Relaxed structures from a DFT study of interstitial Fe in ZnSe (F-43m)

They can include metastable forms and reference structures, such as a clean host or a free molecule. Learned potentials proposed many of the starting structures, and made any amorphous part.

A periodic cell (FeSe27Zn27, charge +3, net moment 5 μB), relaxed in DD-RSH-CAM:
55
Lattice="-8.4998 0 8.4998 0 8.4998 8.4998 -8.4998 8.4998 0" pbc="T T T"
Zn -0.147 0.152 0.147
Zn -2.732 2.735 0.127
Zn -5.684 5.686 0.233
Zn -2.709 0.151 2.711
Zn -0.131 2.729 2.729
Zn -5.676 2.872 2.875
Zn -8.482 5.677 2.876
Zn -2.877 5.673 2.878
Zn -5.682 8.478 2.881
Se -4.267 4.259 4.272
Se -7.087 7.077 4.274
Se -9.92 9.922 4.312
Zn -5.679 0.239 5.678
Zn -8.486 2.874 5.683
Zn -2.873 2.871 5.681
Zn -11.124 5.688 5.674
Zn -5.679 5.672 5.682
Zn -0.233 5.686 5.683
Zn -8.479 8.479 5.681
Zn -2.879 8.479 5.682
Zn -5.681 11.13 5.679
Se -7.089 4.259 7.092
Se -9.905 7.121 7.133
Se -4.269 7.078 7.091
Se -12.728 9.944 7.133
Se -7.122 9.903 7.126
Se -9.947 12.726 7.125
Zn -5.682 2.872 8.487
Zn -8.482 5.672 8.483
Zn -2.873 5.677 8.484
Zn -11.329 8.528 8.532
Zn -5.677 8.48 8.48
Zn -8.523 11.333 8.525
Se -9.93 4.302 9.931
Se -7.131 7.123 9.905
Se -15.548 9.921 9.939
Se -9.929 9.933 9.929
Se -4.307 9.924 9.923
Se -12.734 12.727 9.909
Se -9.926 15.545 9.931
Se -12.728 7.12 9.955
Se -7.121 12.725 9.951
Zn -5.676 5.688 11.125
Zn -8.532 8.53 11.327
Zn -11.335 11.332 11.334
Se -9.952 7.122 12.728
Se -12.734 9.901 12.736
Se -7.132 9.947 12.728
Se -9.908 12.726 12.735
Se -15.569 12.778 12.789
Se -12.79 15.559 12.794
Fe -14.177 14.172 14.181
Se -9.937 9.924 15.55
Se -12.785 12.779 15.572
Se -15.565 15.561 15.569

A periodic cell (FeSe27Zn27, charge +2, net moment 4 μB), relaxed in DD-RSH-CAM:
55
Lattice="-8.4998 0 8.4998 0 8.4998 8.4998 -8.4998 8.4998 0" pbc="T T T"
Zn -2.784 2.799 0.024
Zn -8.469 8.485 0.019
Zn -5.471 2.804 2.841
Zn -2.782 5.612 2.837
Zn -8.477 5.796 2.839
Zn -11.284 8.482 2.837
Zn -5.662 8.482 2.835
Zn -8.471 11.294 2.838
Se -9.886 9.88 4.25
Se -4.198 4.236 4.286
Se -7.036 7.061 4.282
Zn -8.469 14.109 5.648
Zn -5.631 5.646 5.684
Zn -8.477 8.487 5.654
Zn -2.818 8.46 5.677
Zn -11.282 11.295 5.655
Zn -5.665 11.298 5.654
Zn -8.478 2.802 5.821
Zn -11.408 5.735 5.77
Zn -14.054 8.381 5.75
Se -7.039 4.236 7.102
Se -9.857 7.041 7.092
Se -4.226 7.053 7.086
Se -12.726 9.908 7.087
Se -7.04 9.855 7.076
Se -9.914 12.741 7.073
Zn -14.035 5.735 8.398
Zn -11.394 8.379 8.415
Zn -8.479 11.302 8.35
Zn -8.478 5.61 8.53
Zn -5.634 8.458 8.498
Zn -14.168 11.295 8.518
Zn -11.325 14.148 8.491
Se -9.884 4.2 9.93
Se -7.045 7.034 9.903
Se -15.559 9.879 9.924
Se -9.917 9.859 9.904
Se -4.203 9.855 9.903
Se -12.752 12.736 9.892
Se -7.029 12.731 9.905
Se -9.912 15.56 9.89
Se -12.718 7.043 9.953
Zn -8.479 8.322 11.344
Zn -11.482 11.31 11.339
Fe -8.473 11.314 11.325
Zn -14.17 14.115 11.336
Se -15.56 12.702 12.748
Se -12.727 15.541 12.718
Se -9.91 7.027 12.78
Se -12.747 9.856 12.774
Se -7.036 9.861 12.774
Se -9.915 12.728 12.769
Se -9.91 9.854 15.603
Se -12.72 12.676 15.585
Se -15.586 15.543 15.581

A periodic cell (FeSe27Zn27, charge +1, net moment 3 μB), relaxed in DD-RSH-CAM:
55
Lattice="-8.4998 0 8.4998 0 8.4998 8.4998 -8.4998 8.4998 0" pbc="T T T"
Zn -0.004 0.001 0.004
Zn -2.823 2.822 0.014
Zn -5.685 5.684 0.016
Zn -2.822 0.013 2.824
Zn -5.67 2.842 2.842
Zn -0.011 2.821 2.825
Zn -2.842 5.668 2.843
Se -7.079 7.072 4.244
Se -4.252 4.247 4.254
Se -9.923 9.919 4.257
Zn -8.495 8.501 5.625
Zn -5.686 0.014 5.687
Zn -2.841 2.842 5.669
Zn -5.668 5.665 5.665
Zn -0.012 5.682 5.685
Zn -11.267 5.777 5.772
Zn -5.764 11.274 5.764
Se -7.078 4.236 7.079
Se -9.858 7.113 7.125
Se -4.244 7.071 7.079
Se -12.753 9.921 7.088
Se -7.107 9.864 7.113
Se -9.924 12.747 7.088
Zn -8.497 5.617 8.502
Zn -11.373 8.483 8.485
Zn -5.62 8.499 8.499
Zn -14.176 11.328 8.514
Zn -8.48 11.368 8.482
Zn -11.329 14.175 8.512
Se -9.832 9.825 9.838
Se -9.924 4.247 9.929
Se -12.754 7.081 9.928
Se -7.117 7.111 9.864
Se -15.59 9.913 9.92
Se -4.254 9.92 9.928
Se -7.088 12.749 9.928
Se -9.921 15.584 9.92
Se -12.735 12.731 9.968
Zn -11.191 11.184 11.187
Zn -5.764 5.767 11.268
Zn -14.177 8.513 11.331
Zn -8.517 14.176 11.33
Zn -8.48 8.48 11.376
Se -12.737 9.96 12.741
Se -15.578 12.748 12.749
Fe -12.708 12.738 12.73
Se -9.97 12.732 12.739
Se -9.924 7.08 12.757
Se -7.087 9.922 12.757
Se -12.75 15.578 12.753
Zn -11.33 8.511 14.177
Zn -8.518 11.329 14.176
Se -9.919 9.912 15.593
Se -12.746 12.748 15.584
Se -15.587 15.582 15.59

A periodic cell (FeSe27Zn27, net moment 2 μB), relaxed in DD-RSH-CAM:
55
Lattice="-8.4998 0 8.4998 0 8.4998 8.4998 -8.4998 8.4998 0" pbc="T T T"
Zn -2.75 2.764 0.012
Zn -5.681 5.665 0.141
Zn -2.729 0.076 2.728
Zn -0.024 2.762 2.749
Zn -5.647 2.825 2.825
Zn -2.828 5.648 2.829
Zn -8.486 5.679 2.842
Zn -5.659 8.502 2.852
Se -4.24 4.233 4.244
Se -9.887 9.91 4.25
Se -7.076 7.083 4.257
Zn -5.652 0.138 5.657
Zn -8.485 2.855 5.655
Zn -5.655 5.661 5.656
Zn -0.138 5.657 5.677
Zn -8.515 8.472 5.688
Zn -2.851 8.501 5.656
Zn -11.324 11.323 5.651
Zn -5.663 11.298 5.658
Se -7.077 4.257 7.078
Se -9.949 7.022 7.053
Se -4.255 7.083 7.076
Se -12.722 9.935 7.114
Se -7.09 9.876 7.1
Se -9.944 12.719 7.117
Zn -5.658 2.853 8.485
Zn -8.483 5.693 8.498
Zn -2.838 5.679 8.482
Zn -11.306 8.479 8.482
Zn -5.686 8.464 8.521
Zn -8.502 11.305 8.504
Se -9.903 4.245 9.9
Se -12.729 7.101 9.943
Se -15.548 9.882 9.877
Se -9.912 9.885 9.922
Se -4.246 9.912 9.884
Se -12.709 12.726 9.872
Se -7.114 12.721 9.949
Se -9.867 15.566 9.868
Se -7.033 7.012 9.97
Zn -8.474 8.473 11.309
Zn -11.342 11.347 11.34
Zn -14.036 14.083 11.371
Se -9.939 7.099 12.731
Se -12.748 9.917 12.749
Se -7.106 9.935 12.725
Se -9.881 12.732 12.717
Se -12.692 15.825 12.722
Se -15.773 12.683 12.795
Fe -13.888 13.909 13.891
Zn -11.354 14.105 14.057
Se -9.875 9.882 15.546
Se -15.515 15.515 15.514
Se -12.791 12.702 15.766
Zn -16.946 16.97 16.946

A periodic cell (FeSe27Zn27, charge -1, net moment 1 μB), relaxed in DD-RSH-CAM with forces of up to 0.15 eV/Å left:
55
Lattice="-8.4998 0 8.4998 0 8.4998 8.4998 -8.4998 8.4998 0" pbc="T T T"
Zn -8.497 11.237 2.76
Se -4.21 4.212 4.213
Se -7.049 7.043 4.209
Se -9.876 9.86 4.229
Zn -5.631 0.03 5.645
Zn -11.148 5.643 5.596
Zn -5.632 5.635 5.631
Zn -0.064 5.669 5.617
Zn -8.476 8.422 5.644
Zn -11.302 11.3 5.641
Zn -5.793 11.152 5.817
Se -4.215 7.056 7.042
Se -9.858 12.687 7.048
Se -7.059 4.225 7.052
Se -9.869 7.071 7.093
Se -12.693 9.872 7.07
Se -7.174 9.77 7.185
Zn -2.759 5.643 8.403
Zn -14.132 11.297 8.432
Zn -8.464 5.645 8.495
Zn -14.131 5.689 8.544
Zn -5.644 8.417 8.494
Zn -11.21 8.545 8.548
Zn -2.771 11.26 8.487
Zn -8.58 11.224 8.579
Se -12.661 12.699 9.74
Se -9.888 4.195 9.896
Se -7.048 7.044 9.921
Se -12.702 7.101 9.911
Se -15.537 9.869 9.859
Se -4.224 9.868 9.88
Se -7.046 12.692 9.853
Se -9.86 15.545 9.857
Se -10.03 10.006 10.049
Zn -8.53 8.536 11.215
Zn -14.041 14.105 11.178
Zn -11.299 5.653 11.297
Zn -14.128 8.474 11.306
Zn -5.643 11.305 11.302
Zn -8.422 14.131 11.259
Zn -11.263 16.985 11.266
Zn -12.067 12.024 12.036
Se -15.784 12.858 12.562
Se -9.914 7.105 12.7
Se -7.06 9.872 12.702
Se -9.782 12.714 12.678
Se -12.828 9.83 12.805
Se -12.681 15.662 12.751
Fe -13.666 13.418 13.624
Zn -11.319 8.489 14.114
Zn -8.447 11.3 14.122
Se -9.874 9.878 15.533
Se -15.535 15.525 15.517
Se -12.514 12.936 15.776
Zn -16.948 16.962 16.933

A periodic cell (FeSe27Zn27, charge -1, net moment 3 μB), relaxed in DD-RSH-CAM:
55
Lattice="-8.4998 0 8.4998 0 8.4998 8.4998 -8.4998 8.4998 0" pbc="T T T"
Zn -5.67 5.687 0.099
Zn -2.748 0.012 2.745
Zn -0.02 2.748 2.75
Zn -5.65 8.436 2.796
Se -4.21 4.215 4.217
Se -7.06 7.044 4.225
Se -9.881 9.869 4.238
Zn -5.645 0.093 5.648
Zn -5.639 5.628 5.635
Zn -11.302 11.307 5.649
Zn -0.112 5.676 5.66
Zn -8.459 8.461 5.675
Se -7.058 4.207 7.053
Se -9.893 7.038 7.064
Se -4.229 7.049 7.051
Se -12.688 9.881 7.08
Se -7.045 9.883 7.064
Se -9.888 12.701 7.079
Zn -2.803 5.642 8.439
Zn -14.123 11.303 8.443
Zn -8.435 5.67 8.476
Zn -5.669 8.444 8.477
Zn -11.193 8.545 8.53
Zn -8.515 11.231 8.517
Zn -2.757 11.255 8.499
Se -12.614 12.631 9.754
Se -9.88 4.227 9.872
Se -6.998 6.998 9.945
Se -12.686 7.092 9.889
Se -15.543 9.87 9.867
Se -4.235 9.879 9.879
Se -7.078 12.708 9.893
Se -9.864 15.547 9.855
Se -9.949 9.982 9.982
Zn -8.495 8.518 11.192
Zn -14.008 13.989 11.236
Zn -11.303 5.652 11.302
Zn -5.645 11.316 11.304
Zn -8.46 14.14 11.298
Zn -12.197 12.162 12.182
Se -9.89 7.094 12.682
Se -12.708 9.756 12.684
Se -7.075 9.889 12.692
Se -9.798 12.678 12.657
Se -12.695 15.76 12.749
Se -15.798 12.697 12.774
Fe -13.678 13.642 13.69
Zn -11.314 8.446 14.129
Zn -14.102 11.192 14.05
Zn -8.459 11.31 14.113
Zn -11.201 14.079 14.079
Se -9.879 9.871 15.528
Se -15.528 15.526 15.515
Se -12.758 12.736 15.775
Zn -16.952 16.971 16.938

A periodic cell (FeSe27Zn27, charge -2, net moment 2 μB), relaxed in DD-RSH-CAM with forces of up to 0.11 eV/Å left:
55
Lattice="-8.4998 0 8.4998 0 8.4998 8.4998 -8.4998 8.4998 0" pbc="T T T"
Zn -2.794 2.79 0.004
Zn -5.687 5.733 0.101
Zn -2.802 0.004 2.8
Zn -8.4 5.665 2.751
Zn -8.504 11.287 2.808
Se -4.215 4.215 4.215
Se -7.04 7.063 4.208
Se -9.878 9.863 4.241
Zn -5.631 5.645 5.632
Zn -11.302 11.305 5.649
Zn -5.667 0.077 5.659
Zn -0.103 5.735 5.675
Zn -8.5 8.403 5.666
Zn -5.724 11.132 5.692
Se -7.039 4.215 7.048
Se -9.921 6.962 7.007
Se -4.208 7.06 7.046
Se -7.141 9.786 7.14
Se -12.694 9.869 7.068
Se -9.866 12.704 7.051
Zn -2.763 5.656 8.414
Zn -14.103 11.316 8.445
Zn -8.483 0.035 8.478
Zn -8.454 5.662 8.47
Zn -5.665 8.406 8.502
Zn -11.194 8.479 8.476
Zn -8.555 11.228 8.547
Se -12.545 12.615 9.7
Se -9.882 4.213 9.889
Se -6.986 6.957 9.936
Se -12.699 7.109 9.911
Se -15.541 9.919 9.897
Se -4.233 9.869 9.873
Se -7.052 12.697 9.862
Se -9.878 15.585 9.878
Se -9.958 9.904 9.958
Zn -8.473 8.478 11.187
Zn -13.927 13.959 11.234
Zn -11.299 5.659 11.3
Zn -14.121 8.486 11.305
Zn -5.648 11.304 11.299
Zn -12.151 12.147 12.179
Se -9.675 12.629 12.542
Se -9.913 7.117 12.697
Se -12.737 9.788 12.733
Se -7.072 9.875 12.692
Se -15.861 12.889 12.668
Se -12.762 15.757 12.746
Fe -13.647 13.443 13.703
Zn -11.196 13.984 13.928
Zn -11.311 8.488 14.122
Zn -8.439 11.323 14.105
Se -9.894 9.922 15.535
Se -15.574 15.591 15.571
Se -12.672 12.887 15.872

A periodic cell (FeSe27Zn27, charge +4), relaxed in DD-RSH-CAM with forces of up to 0.10 eV/Å left:
55
Lattice="-8.4998 0 8.4998 0 8.4998 8.4998 -8.4998 8.4998 0" pbc="T T T"
Zn -0.094 0.081 0.09
Zn -2.785 2.782 0.078
Zn -5.695 5.692 0.173
Zn -2.765 0.078 2.773
Zn -0.077 2.779 2.782
Zn -5.676 2.863 2.857
Zn -8.501 5.691 2.861
Zn -2.865 5.683 2.861
Zn -5.693 8.517 2.866
Se -4.264 4.243 4.269
Se -7.091 7.072 4.273
Se -9.929 9.917 4.289
Zn -5.68 0.177 5.68
Zn -8.498 2.865 5.676
Zn -2.858 2.863 5.686
Zn -11.2 5.684 5.678
Zn -5.677 5.687 5.682
Zn -0.161 5.685 5.68
Zn -8.498 8.514 5.677
Zn -2.86 8.515 5.683
Zn -5.681 11.221 5.678
Se -7.091 4.244 7.095
Se -9.907 7.098 7.114
Se -4.262 7.074 7.093
Se -12.735 9.926 7.122
Se -7.11 9.899 7.112
Se -9.945 12.732 7.115
Zn -5.68 2.861 8.504
Zn -8.494 5.682 8.499
Zn -2.854 5.689 8.502
Zn -11.335 8.525 8.524
Zn -5.666 8.518 8.495
Zn -8.522 11.353 8.518
Se -9.928 4.271 9.932
Se -7.11 7.105 9.906
Se -15.573 9.913 9.925
Se -9.93 9.916 9.929
Se -4.282 9.911 9.939
Se -12.735 12.725 9.908
Se -9.927 15.555 9.931
Se -12.749 7.105 9.955
Se -7.12 12.726 9.953
Zn -5.666 5.689 11.184
Zn -8.523 8.528 11.334
Zn -11.335 11.353 11.343
Se -9.95 7.101 12.744
Se -12.747 9.899 12.747
Se -7.122 9.927 12.737
Se -15.596 12.749 12.744
Se -9.91 12.732 12.746
Se -12.758 15.593 12.754
Fe -14.18 14.195 14.18
Se -9.927 9.918 15.573
Se -12.76 12.746 15.617
Se -15.602 15.595 15.604

A periodic cell (FeSe27Zn27, charge +4, net moment 4 μB), relaxed in DD-RSH-CAM:
55
Lattice="-8.4998 0 8.4998 0 8.4998 8.4998 -8.4998 8.4998 0" pbc="T T T"
Zn -0.149 0.151 0.15
Zn -2.734 2.738 0.126
Zn -5.691 5.683 0.229
Zn -2.71 0.151 2.711
Zn -0.129 2.733 2.732
Zn -5.681 2.874 2.872
Zn -8.49 5.682 2.868
Zn -2.875 5.681 2.876
Zn -5.685 8.493 2.872
Se -4.267 4.251 4.273
Se -7.09 7.073 4.27
Se -9.924 9.925 4.305
Zn -5.679 0.23 5.679
Zn -8.487 2.872 5.677
Zn -2.869 2.871 5.686
Zn -11.13 5.683 5.667
Zn -5.678 5.685 5.681
Zn -0.23 5.681 5.69
Zn -8.488 8.494 5.676
Zn -2.87 8.494 5.686
Zn -5.68 11.137 5.678
Se -7.088 4.251 7.091
Se -9.904 7.112 7.128
Se -4.264 7.073 7.094
Se -12.731 9.941 7.13
Se -7.124 9.894 7.128
Se -9.952 12.722 7.129
Zn -5.677 2.87 8.491
Zn -8.484 5.681 8.485
Zn -2.865 5.681 8.495
Zn -11.332 8.534 8.528
Zn -5.672 8.495 8.489
Zn -8.528 11.341 8.529
Se -9.929 4.296 9.931
Se -7.125 7.115 9.904
Se -15.556 9.924 9.935
Se -9.93 9.914 9.929
Se -4.302 9.927 9.928
Se -12.731 12.721 9.904
Se -9.927 15.552 9.932
Se -12.732 7.113 9.956
Se -7.125 12.721 9.956
Zn -5.669 5.681 11.129
Zn -8.528 8.536 11.33
Zn -11.33 11.341 11.33
Se -9.954 7.115 12.733
Se -12.731 9.892 12.733
Se -7.128 9.942 12.73
Se -9.903 12.72 12.732
Se -15.572 12.775 12.787
Se -12.788 15.56 12.79
Fe -14.178 14.175 14.18
Se -9.932 9.927 15.557
Se -12.784 12.773 15.575
Se -15.569 15.56 15.57

A periodic cell (FeSe27Zn27, charge -2), relaxed in DD-RSH-CAM:
55
Lattice="-8.4998 0 8.4998 0 8.4998 8.4998 -8.4998 8.4998 0" pbc="T T T"
Se -4.208 4.208 4.214
Se -7.05 7.031 4.206
Se -9.864 9.864 4.227
Zn -5.653 0.071 5.649
Zn -5.632 5.636 5.639
Zn -0.07 5.699 5.63
Zn -11.288 11.3 5.643
Zn -8.48 8.41 5.655
Zn -5.709 11.195 5.708
Se -9.912 7.006 7.015
Se -9.85 12.701 7.046
Se -7.051 4.217 7.055
Se -4.202 7.039 7.056
Se -7.12 9.8 7.122
Se -12.691 9.878 7.067
Zn -11.271 14.121 8.433
Zn -8.463 5.669 8.476
Zn -5.651 8.417 8.492
Zn -11.19 8.505 8.497
Zn -8.541 11.213 8.542
Zn -14.102 11.327 8.451
Zn -14.137 5.706 8.566
Se -12.61 12.653 9.76
Se -7.042 12.702 9.85
Se -9.874 4.2 9.883
Se -7.002 7.003 9.931
Se -12.689 7.098 9.907
Se -15.527 9.884 9.876
Se -4.218 9.873 9.872
Se -9.866 15.559 9.868
Se -9.978 9.953 9.979
Zn -8.493 8.507 11.192
Zn -11.289 5.641 11.289
Zn -14.124 8.454 11.31
Zn -16.964 11.278 11.291
Zn -5.639 11.305 11.291
Zn -13.963 14.035 11.293
Zn -8.43 14.12 11.269
Zn -11.284 16.991 11.288
Zn -12.243 12.145 12.244
Se -9.763 12.664 12.613
Se -15.783 12.908 12.593
Se -9.907 7.101 12.69
Se -7.066 9.888 12.694
Se -12.752 15.712 12.744
Se -12.771 9.758 12.763
Fe -13.746 13.426 13.767
Zn -11.282 14.055 13.969
Zn -11.314 8.462 14.122
Zn -8.454 11.336 14.102
Se -9.88 9.893 15.525
Se -15.547 15.555 15.54
Se -12.587 12.924 15.791
Zn -8.467 8.5 16.958
Zn -11.291 11.291 16.964

A periodic cell (FeSe27Zn27, charge -2, net moment 2 μB), relaxed in DD-RSH-CAM:
55
Lattice="-8.4998 0 8.4998 0 8.4998 8.4998 -8.4998 8.4998 0" pbc="T T T"
Zn -5.682 5.737 0.108
Zn -2.769 0.012 2.781
Zn -8.484 11.276 2.794
Se -4.204 4.207 4.208
Se -7.043 7.048 4.212
Se -9.858 9.866 4.235
Zn -5.628 5.633 5.631
Zn -11.299 11.291 5.644
Zn -5.646 0.07 5.656
Zn -0.124 5.714 5.669
Zn -8.492 8.399 5.668
Zn -5.696 11.131 5.736
Se -7.049 4.218 7.049
Se -9.918 6.973 7.01
Se -4.212 7.057 7.043
Se -7.13 9.78 7.143
Se -12.689 9.869 7.079
Se -9.871 12.685 7.062
Zn -2.765 5.647 8.411
Zn -14.104 11.321 8.44
Zn -8.463 5.663 8.476
Zn -5.662 8.396 8.509
Zn -11.186 8.488 8.49
Zn -8.553 11.21 8.551
Se -12.559 12.625 9.703
Se -9.876 4.199 9.886
Se -6.995 6.962 9.945
Se -12.696 7.123 9.921
Se -15.535 9.904 9.876
Se -4.226 9.867 9.868
Se -7.055 12.687 9.862
Se -9.863 15.567 9.864
Se -9.979 9.93 9.986
Zn -8.484 8.488 11.19
Zn -13.924 13.998 11.234
Zn -11.292 5.653 11.285
Zn -14.132 8.48 11.31
Zn -5.642 11.296 11.298
Zn -8.412 14.142 11.261
Zn -12.195 12.158 12.18
Se -9.721 12.643 12.572
Se -9.921 7.12 12.693
Se -12.758 9.793 12.736
Se -7.07 9.871 12.694
Se -15.862 12.88 12.669
Se -12.706 15.769 12.757
Fe -13.708 13.451 13.678
Zn -11.232 14.006 13.948
Zn -11.322 8.492 14.117
Zn -8.445 11.325 14.099
Se -9.892 9.915 15.527
Se -15.565 15.571 15.547
Se -12.607 12.968 15.877
Zn -8.472 8.516 16.952
Zn -11.307 11.295 16.979

A periodic cell (FeSe27Zn27, charge +1, net moment 3 μB), relaxed in HSE06 with forces of up to 0.14 eV/Å left:
55
Lattice="-8.4998 0 8.4998 0 8.4998 8.4998 -8.4998 8.4998 0" pbc="T T T"
Zn -2.85 0.022 2.848
Zn -5.647 2.82 2.849
Zn -8.408 5.767 2.882
Se -4.245 4.259 4.245
Se -9.909 9.921 4.244
Se -7.06 7.102 4.292
Zn -2.85 2.821 5.648
Zn -5.667 0.007 5.661
Zn -5.668 5.631 5.67
Zn -8.54 8.505 5.669
Zn -2.801 8.485 5.688
Zn -5.69 11.367 5.687
Se -7.089 4.246 7.088
Se -9.923 7.079 7.085
Se -4.289 7.098 7.065
Se -12.753 9.917 7.075
Se -7.073 9.881 7.073
Se -9.923 12.754 7.07
Zn -2.881 5.756 8.418
Zn -8.418 11.294 8.415
Zn -8.48 0.024 8.476
Zn -11.33 2.847 8.496
Zn -5.661 2.83 8.488
Zn -14.15 5.692 8.475
Zn -8.505 5.671 8.498
Zn -11.343 8.513 8.486
Zn -5.67 8.503 8.536
Se -9.917 4.251 9.913
Se -12.747 7.087 9.917
Se -7.088 7.077 9.915
Se -15.583 9.923 9.917
Se -4.245 9.921 9.907
Se -9.93 9.954 9.936
Se -12.715 12.736 9.931
Se -7.07 12.75 9.924
Se -9.918 15.598 9.916
Fe -9.934 12.731 9.963
Zn -8.501 2.847 11.326
Zn -11.328 5.672 11.323
Zn -5.661 5.683 11.34
Zn -14.187 8.489 11.299
Zn -8.488 8.507 11.341
Zn -11.477 11.198 11.463
Se -9.923 7.086 12.745
Se -7.08 9.918 12.748
Se -15.58 12.748 12.745
Se -9.932 12.729 12.703
Se -12.752 15.589 12.747
Se -12.82 9.841 12.823
Zn -8.48 5.692 14.147
Zn -8.49 11.33 14.156
Zn -11.342 14.182 14.151
Se -9.92 9.925 15.58
Se -12.745 12.75 15.575
Se -15.579 15.588 15.577

A periodic cell (FeSe27Zn27, charge +2, net moment 4 μB), relaxed in DD-RSH-CAM with forces of up to 0.13 eV/Å left:
55
Lattice="-8.4998 0 8.4998 0 8.4998 8.4998 -8.4998 8.4998 0" pbc="T T T"
Zn -2.801 0.209 2.827
Zn -5.615 2.884 2.833
Zn -8.316 5.694 2.829
Se -4.207 4.279 4.24
Se -7.028 7.123 4.266
Se -9.855 9.961 4.272
Zn -2.801 2.883 5.646
Zn -5.613 5.687 5.642
Zn -8.387 2.781 5.738
Zn -8.456 8.531 5.668
Zn -5.718 0.12 5.751
Zn -11.297 5.696 5.813
Se -7.049 4.295 7.078
Se -9.862 7.125 7.096
Se -4.236 7.125 7.058
Se -12.684 9.939 7.082
Se -7.051 9.938 7.076
Se -9.863 12.756 7.066
Zn -2.803 5.693 8.342
Zn -8.394 0.104 8.429
Zn -5.718 2.772 8.409
Zn -11.291 2.881 8.509
Zn -14.115 5.697 8.511
Zn -8.482 5.691 8.511
Zn -11.301 8.507 8.514
Zn -5.642 8.535 8.481
Zn -8.456 11.355 8.486
Se -9.879 4.277 9.912
Se -12.708 7.098 9.915
Se -7.066 7.128 9.891
Se -15.544 9.938 9.938
Se -9.858 9.921 9.892
Se -4.242 9.963 9.884
Se -12.726 12.747 9.9
Se -7.034 12.756 9.895
Se -9.883 15.614 9.912
Zn -8.479 2.881 11.324
Zn -11.292 5.694 11.328
Zn -5.791 5.696 11.325
Zn -14.113 8.505 11.323
Zn -8.482 8.509 11.336
Zn -11.305 11.184 11.327
Fe -11.311 14.189 11.337
Se -9.879 7.099 12.746
Se -7.047 9.94 12.718
Se -12.736 9.916 12.771
Se -9.87 12.748 12.755
Se -15.56 12.756 12.764
Se -12.721 15.627 12.75
Zn -11.288 8.508 14.148
Zn -8.477 5.698 14.151
Zn -14.14 11.353 14.172
Se -9.9 9.939 15.579
Se -12.728 12.757 15.591
Se -15.548 15.591 15.585
